Simulation summary

Task: estimate the mBJ result for ZrVI6 (#162) (external pressure of 2 GPa) (remark: not the ground state).
Answer: largest single-site spin moment (m_max) 1.474 μ_B

Q: What does WC give for YCrF6 (#148) (-3% (0001) biaxial strain)?
A: The largest single-site spin moment (m_max) is 2.690 μ_B.

Q: What does r2SCAN+rVV10 give for brannerite-type MnV2O6?
A: The largest single-site spin moment (m_max) is 4.105 μ_B.

Q: What does HSE06 give for GdOF (#166)?
A: The largest single-site spin moment (m_max) is 6.875 μ_B.

Q: What does r2SCAN+D3(BJ) give for CoZnI3Br (#1)?
A: The largest single-site spin moment (m_max) is 2.482 μ_B.

Q: What does PBEsol+U give for Fr2MnCl6 (Fm-3m)?
A: The largest single-site spin moment (m_max) is 3.401 μ_B.

Q: What does mTASK give for NaGdSe2 (#166) (-0.8% (0001) biaxial strain)?
A: The largest single-site spin moment (m_max) is 6.804 μ_B.

Task: estimate the HSE06 result for CuAgCoBr4 (#82) (under uniaxial strain of +3% in the [110] direction, other dimensions fixed).
Answer: largest single-site spin moment (m_max) 2.661 μ_B

Q: What does PBEsol give for Ba2ErPO6 (#225) (+1.6% uniaxial deformation along [110])?
A: The largest single-site spin moment (m_max) is 2.835 μ_B, the total energy per atom referenced to zero strain is -21.04 meV/atom and the σ_uniaxial (tensile > 0) is 3.645 GPa.

Task: estimate the r2SCAN+rVV10 result for Cd2MnI5Cl (#8) (+3% uniaxial deformation along [100]).
Answer: largest single-site spin moment (m_max) 4.536 μ_B, total energy per atom referenced to zero strain 3.556 meV/atom and σ_uniaxial (tensile > 0) 1.101 GPa

Task: estimate the r2SCAN+SOC result for full-Heusler MnCo2Al.
Answer: largest single-site spin moment (m_max) 2.944 μ_B and largest single-atom μ_orb (magnitude) 0.011 μ_B

Task: estimate the vdW-DF2 result for Sc3VO4Br4 (#42) (external pressure of 3 GPa).
Answer: largest single-site spin moment (m_max) 1.800 μ_B

Q: What does LDA+U give for Cs2PuCl6 (#164)?
A: The largest single-site spin moment (m_max) is 4.001 μ_B.

Q: What does HSE06 give for MnSnBr6 (#148)?
A: The largest single-site spin moment (m_max) is 4.665 μ_B.

Task: estimate the HISS result for FeC2N2S2 (C2/m) (-1.5% uniaxial strain along [100]) (remark: not the ground state).
Answer: largest single-site spin moment (m_max) 3.484 μ_B
In experiments on unstrained FeC2N2S2 (C2/m), the ordered moment is 4.95 μB (for Fe, 10 K, neutron powder diffraction).

Q: What does r2SCAN+rVV10 give for NaRuF6 (#148) (-0.5% (0001) biaxial strain)?
A: The largest single-site spin moment (m_max) is 2.188 μ_B.

Task: estimate the HSE03 result for TiMnSn2O8 (#71).
Answer: largest single-site spin moment (m_max) 2.985 μ_B

Q: What does BEEF-vdW give for NiGa2S4 (#12)?
A: The largest single-site spin moment (m_max) is 1.207 μ_B.

Task: estimate the PBEsol result for BaSrCrTaO6 (#216) (external pressure of 8 GPa) (remark: not the ground state).
Answer: largest single-site spin moment (m_max) 2.340 μ_B

Q: What does r2SCAN give for VPt2Al (#225) (keeping the VNi2Al lattice) (remark: doubtful: two programs disagree under PBEsol)?
A: The largest single-site spin moment (m_max) is 1.796 μ_B.

Task: estimate the HSE06 result for CrPb2 (#181).
Answer: largest single-site spin moment (m_max) 4.231 μ_B

Task: estimate the SCAN+rVV10 result for MnSnF6 (P-1) (remark: not the ground state).
Answer: largest single-site spin moment (m_max) 4.622 μ_B

Q: What does vdW-DF give for VCuNi (#187) (keeping the VPtNi lattice) (remark: doubtful)?
A: The largest single-site spin moment (m_max) is 0.001 μ_B.

Task: estimate the HISS result for Sr2K2NiO2S2 (#139).
Answer: largest single-site spin moment (m_max) 1.774 μ_B

Task: estimate the LDA result for RbNiSbF6 (#143).
Answer: largest single-site spin moment (m_max) 1.649 μ_B

Q: What does HSE06 give for Li3CeBi2 (#164) (+1.5% (10-10) biaxial strain)?
A: The largest single-site spin moment (m_max) is 0.995 μ_B, the total energy per atom referenced to zero strain is 1.880 meV/atom and the average of the two in-plane principal stresses (tension taken as positive) is 1.282 GPa.

Q: What does MS-PBEl give for CrCdInF6 (#149) (keeping the MoCdInF6 lattice)?
A: The largest single-site spin moment (m_max) is 2.871 μ_B.

Task: estimate the r2SCAN result for LiSrCuF6 (#149) (+1.5% uniaxial deformation along [1-100]).
Answer: largest single-site spin moment (m_max) 1.237 μ_B, total energy per atom referenced to zero strain 0.498 meV/atom and σ_uniaxial (tensile > 0) 0.814 GPa

Task: estimate the HSE06 result for Ba2CrSbO6 (#12) (keeping the Sr2CrSbO6 lattice).
Answer: largest single-site spin moment (m_max) 2.555 μ_B

Task: estimate the PBEsol result for K2FeGeTe4 (I-42m).
Answer: largest single-site spin moment (m_max) 3.237 μ_B

Q: What does HSE06+D3 give for α-O (#12) (external pressure of 6 GPa)?
A: The largest single-site spin moment (m_max) is 0.831 μ_B.

Task: estimate the DD-r2SCANH result for Ni4SnSiO8 (F-43m).
Answer: largest single-site spin moment (m_max) 1.713 μ_B